In experiments on unstrained GeO2 (P42/mnm), the volume is 9.21 Å³/atom (diffraction). At the DFT-PBEsol level, rutile GeO2 (P42/mnm) (-1% biaxial strain in the (100) plane) shows an average volume per atom of 9 A^3/atom.

At the DFT-r2SCAN level, SrMgF4 (P4/mmm) shows an enthalpy of formation of -3.8 eV per atom.

At the DFT-PBE level, a 2D slab of NbSnSe4 (on the lattice of NbSnS4) shows an E_vac − E_F of 5.2 eV.

At the DFT-HSE06 level, a 2D slab of As2O3 shows an ionization energy of 7.0 eV.

At the PET-MAD-S 1.6 (machine-learned potential) level, NiAs-type TiAs (P6_3/mmc, No. 194) (+0.8% biaxial strain in the (0001) plane) shows an average volume per atom of 18 A^3/atom.

At the PET-MAD-S 1.6 (machine-learned potential) level, Mg4H7F (Amm2, No. 38) shows a Hill-averaged shear modulus G_H of 31.08 GPa, a Young's modulus (Voigt–Reuss–Hill average) of 79.03 GPa, a ν_VRH of 0.272, a v_L (polycrystal) of 7.679 km s⁻¹, a polycrystalline shear wave velocity of 4.301 km s⁻¹ and a Debye temperature derived from elastic moduli of 658.2 K.

At the rVV10 level, GaB2N2Sb (Cm) shows a min. Ga–1NN distance of 1.987 Å and a longest Ga–neighbour distance in the first coordination sphere of 1.987 Å.

At the DFT (LDA) level, Fe3CoPt8 (P2/m, No. 10) (remark: not the ground state) shows a mean distance d_avg of the 12 nearest atoms from the Pt site of 2.691 Å.

According to PBE+D3(BJ), In2Ga6Te3Se5 (P3m1) has a hole effective mass m_h* harmonically averaged over directions of 0.122 m₀.

Experimentally, SrZrO3 (Pnma) has a volume of 13.79 Å³/atom (diffraction). According to CHGNet 0.3.0 (machine-learned potential), cubic SrZrO3 (Pm-3m, No. 221) has an average volume per atom of 15 A^3/atom.

In experiments on Fe (bct, I4/mmm), the saturation moment per atom is 2.2 μB (40 K, 0.8 nm film on MgO(001), Au capped, polarised neutron reflection). According to SCAN, Fe (I4/mmm, No. 139) has a net magnetization of 0.0 Bohr magnetons per atom.

According to HSE06@PBE, cubic perovskite KNbO3 has a theoretical lowest direct band-gap energy E_dir of 4.007 eV.

At the DFT-PBE level, a 2D slab of SnCdSe2 (on the lattice of SnGeSe2) shows an electron affinity χ of 4.1 eV.

At the PET-MAD-S 1.6 (machine-learned potential) level, Sc2Al (P63/mmc) shows an average volume per atom of 21 A^3/atom.

At the MACE-MPA-0 (machine-learned potential) level, Pt3NiCu8 (Pmmm, No. 47) (+0.75% uniaxial strain along [100]) shows an average volume per atom of 13 A^3/atom.

According to DFT-PBE, rutile MnF2 (P4_2/mnm, No. 136) (remark: doubtful) has a hole effective mass m_h* harmonically averaged over directions of 3.413 m₀.